When TaTi$_{2}$W$_{4}$Al in P4/mmm is calculated with MACE-MPA-0 (machine-learned potential), the elastic constant C$_{44}$ is 64.45 GPa, the Poisson's ratio (Voigt–Reuss–Hill average) is 0.388, the polycrystalline longitudinal sound velocity is 4.271 km s⁻¹, the isotropic aggregate V$_{S}$ is 1.825 km s⁻¹ and the Θ$_{D}$ (elastic) is 243.5 K.

When HfZrS$_{4}$ in P$\bar{3}$m1 (-1.6% uniaxial deformation along [1$\bar{1}$00]) is calculated with PBE+D3(BJ), the lowest zone-centre optic mode frequency (negative when imaginary) is 29.79 1/cm, the mean electronic dielectric constant ε$_{∞}$ is 9.854 and the mean long-wavelength refractive index is 3.139.

We ran vdW-DF on bcc antimony and found that its volume per atom is 29.9 Å³/atom. When Sb (R-3m) is measured, the volume is 30.21 Å³/atom (299 K, diffraction).

We ran DFT (LDA) on HfTaPd$_{2}$Si$_{4}$ in Pm (+2% (100) biaxial strain, out-of-plane dimension fixed) and found that its density of electronic states g(E) within roughly 0.2 eV on either side of the Fermi level is 0.320 states/eV per atom.

When AgAl in P-6m2 is calculated with DFT-PBEsol (remark: without LO-TO splitting), the highest-frequency Γ mode without LO–TO splitting is 262 1/cm.

When InGaPAs in R3m (under biaxial strain of -2.4% in the (0001) plane) is calculated with DFT-PBE (remark: doubtful: the gap is so narrow that the bands may be crossed or inverted), the calculated minimum vertical band gap is 0.104 eV.

When NbTi$_{3}$Si$_{4}$ in Pmmm is calculated with DFT-PBE, the formation energy from the elements is -0.49 eV atom⁻¹.

When ScAlIn2N4 in P2/m (+1% biaxial strain in the (001) plane) is calculated with DFT-PBE (remark: doubtful), the mean electronic dielectric constant ε$_{∞}$ is 9.092.

We ran DFT (LDA) on Ga$_{3}$PAs$_{2}$ in I$\bar{4}$m2 and found that its isotropic aggregate V$_{S}$ is 3.119 km s⁻¹ and its Θ$_{D}$ (elastic) is 371.2 K.

When WMoC$_{2}$ in P6$_{3}$/mmc (under biaxial strain of -0.75% in the (0001) plane) is calculated with DFT-PBEsol, the lattice parameter a is 2.875 Å, the c-axis lattice parameter is 11.38 Å, the crystallographic density D$_{x}$ is 12.39 g/cm^3, the mean NN distance is 2.179 Å, the shortest W–neighbor distance in the first coordination shell is 2.200 Å and the longest W bond length in the first coordination shell is 2.200 Å. Measurements on unstrained WMoC2 (hexagonal P6_3/mmc, P63/mmc) find a = 2.907, c = 11.372 Å (ceramic, X-ray diffraction).

We ran DFT (LDA) on Pd$_{4}$Au$_{3}$Ag$_{2}$Cd$_{3}$ in P$\bar{3}$m1 and found that its density of electronic states g(E) within roughly 0.4 eV on either side of the Fermi level is 0.331 states/eV per atom.

We ran DFT-PBEsol on a 2D sheet of WCrO$_{6}$ (using the WMoO$_{6}$ cell parameters) (remark: doubtful) and found that its density of electronic states g(E) within roughly 0.2 eV on either side of the Fermi level is 0.160 states/eV per atom.